Crystal  Symmetry  System  Method  Remark  Result  measured
Ti2PtNiCu2Al2  P-4m2  -  r2SCAN meta-GGA  -  formation energy -0.64 eV/atom  -
C40 TiSi2  P6_222, hexagonal  uniaxially strained by +0.5% along [1-100]  PET-OMat-S (machine-learned potential)  -  volume 14.2 Å³/atom  unstrained TiSi2 (Fddd): volume 14.14 Å³/atom (diffraction)
K2SnCl4I2  I4/mmm, tetragonal  -  DFT (PBEsol)  -  volume 32.4 Å³/atom  -
Ag2In2SnSb  R3m  -  r2SCAN meta-GGA  -  density of states within about 0.2 eV of the Fermi level 0.374 states/eV per atom; shear modulus (Hill average) 11.39 GPa; Young's modulus (Hill average) 32.11 GPa; elastic constant C11 76.85 GPa; elastic constant C12 50.36 GPa; elastic constant C13 52.81 GPa  -
BaCaPd2Si2  P4mm  -  r2SCAN meta-GGA  -  density 5.268 g/cm³; mean distance to the nearest neighbour 2.728 Å; lattice constant a 4.335 Å; lattice constant c 7.487 Å; mean distance from the Pd site to its 4 nearest neighbours 2.488 Å  -
SrFeAlSe4  P4/nbm, tetragonal  at 2 GPa  rSCAN  -  net magnetic moment 0.71 μB/atom  -
C4H3FeO4P  Cc  -  M06-2X  -  calculated smallest direct gap 7.513 eV  -
TiTaRe4  F-43m, cubic  -  r2SCAN meta-GGA  -  density 16.66 g/cm³; mean distance to the nearest neighbour 2.724 Å; lattice constant a 7.295 Å; mean distance from the Re site to its 6 nearest neighbours 2.579 Å  -
ordered Mg0.8Zn0.2S  R-3m, rhombohedral  -  r2SCAN meta-GGA  -  volume 17.3 Å³/atom  -
CdSbSe2Cl  C2/m, monoclinic  -  DFT (PBEsol)  without LO-TO splitting  highest zone-center phonon frequency 214 cm-1  -
Cs2AgRhF6  Fm-3m  -  HSE06 hybrid DFT  -  onset of strong absorption (10 per μm) 4.932 eV; reflectance at 589 nm 5.814 %; refractive index at 589 nm 1.635; extinction coefficient at 589 nm 0.000; refractive index at 193 nm 1.529; extinction coefficient at 193 nm 0.048  -
ScPt2Zn  P4/mmm  -  MACE-MPA-0 (machine-learned potential)  -  volume 16.1 Å³/atom  -
Sr2MoRhO6  R-3, rhombohedral  -  r2SCAN meta-GGA  -  density of states within about 0.2 eV of the Fermi level 0.364 states/eV per atom  -
alpha-PbO2-type MgH2  -  ε = +1.6% along [010], all other strain components zero  r2SCAN meta-GGA  -  mean electron effective mass 0.53 m_e  -
ScV2  P6/mmm  +3% biaxial strain in the (0001) plane, other dimensions held  optPBE-vdW  -  density of states within about 0.2 eV of the Fermi level 1.038 states/eV per atom; mean Fermi velocity 2.649 10⁵ m/s; energy relative to the unstrained cell 24.86 meV/atom; mean in-plane stress, positive in tension 7.758 GPa  -
P4Se3  R-3m, rhombohedral  -  HSE06 hybrid DFT  doubtful: it includes the strain energy of another functional's geometry  formation energy 0.18 eV/atom  -
NbMoAl6  P4/mmm, tetragonal  -  PBEsol+DMFT  -  largest lasting moment of a d shell in the paramagnet 0.463 μB; largest instantaneous moment of a d shell 1.754 μB; mass enhancement of the quasiparticles 1.374  -
AgCuZnSnTe4  Aem2, orthorhombic  -  r2SCAN meta-GGA  -  formation energy -0.25 eV/atom  -
Sr2MgSn3  Cm, monoclinic  -  DFT (PBEsol)  without LO-TO splitting  highest zone-center phonon frequency 234 cm-1  -
Ge-III  -  +1% biaxial strain in (001), no Poisson relaxation  GFN1-xTB (tight binding)  -  mean electron effective mass 0.10 m_e  unstrained Ge (Fd-3m): electron mass 1.64 m_e (heavy electrons (larger of two masses))
Ca2GaTaO6  I4/m, tetragonal  -  SevenNet-l3i5 (machine-learned potential)  -  lowest optical phonon at the zone centre (negative if imaginary) -132.4 cm⁻¹  -
Hf2VTe6  C2/m, monoclinic  -  HSEsol  -  net magnetic moment 0.17 μB/atom  -
HfWTi3C5  R3m  -  PET-MAD-S 1.6 (machine-learned potential)  -  elastic constant C44 185.6 GPa; Poisson's ratio (Hill average) 0.212; longitudinal speed of sound in a polycrystal 7.254 km/s; transverse speed of sound in a polycrystal 4.385 km/s; elastic Debye temperature 655.2 K  -
Zr2GeC MAX phase  -  +2.25% equibiaxial strain in (0001)  HSE06 hybrid DFT  -  volume 16.9 Å³/atom  -